Computed values

DFT (PBEsol) predicts that CaHfAg2Sn4 (P4/mmm) (-1.5% [110] uniaxial strain) has a calculated band gap of 0.0 eV.
DFT (PBE) predicts that Sn2CdZnO4 (P4/mmm) has a density of states within about 0.2 eV of the Fermi level of 0.172 states/eV per atom.
PET-OMat-S (machine-learned potential) predicts that Ti3W3SiGe2 (P-62m) has a bulk modulus of 190 GPa.
PBE+U gives Sr2V4O9F2 (C2/m) an energy of formation of -2.9 eV per atom.
DFT (PBEsol) gives a sheet of NbOBrI an electron affinity of 4.8 eV.
rSCAN gives NaCl-type SrSe (remark: without LO-TO splitting) a top optical phonon of 137 cm⁻¹. In experiments on it, the zone-centre TO phonon is 141 cm⁻¹.
DFT (PBE) gives PbTaSbO6 (F-43m) a volume of 14 Å³ per atom.
MACE-MPA-0 (machine-learned potential) predicts that ordered Sn0.25Si0.25Ge0.5 (R3m) has an energy of formation of 0.1 eV per atom.
SevenNet-l3i5+D3(BJ) (machine-learned potential) predicts that InGaPSb (Pmm2) (+2.4% biaxial strain in the (100) plane, other dimensions held) (remark: without LO-TO splitting) has a top optical phonon of 319 cm⁻¹.
EAM (force field) predicts that C14 Laves phase TiFe2 has a volume of 13 Å³ per atom. As measured, TiFe2 (P63/mmc) has a volume of 12.89 Å³/atom (diffraction).
DFT (PBEsol) gives Zr2CS MAX phase an energy of formation of -1.5 eV per atom.
PBE+D3 predicts that Ag2Cu3InSn2 (Pm) (P = 3 GPa) has a volume of 17 Å³ per atom.
PBE+D3 gives In2Al3AsSb4 (Imm2) (on the lattice of Ga2Al3AsSb4) (remark: doubtful) a mean electron mass of 0.15 electron masses.
DFT (PBEsol) gives NiCuZn2 (Pmmm) (biaxially strained by +2.4% in the (010) plane) a density of states within about 0.2 eV of the Fermi level of 0.413 states/eV per atom and a mean Fermi velocity of 6.659 10⁵ m/s.
PET-OMat-S (machine-learned potential) predicts that MnAuNiIn (P4_2/mmc) has a volume of 16 Å³ per atom.
hybrid DFT (HSE06) gives Pb2HfTiO6 (P4/mmm) a calculated smallest direct gap of 2.835 eV.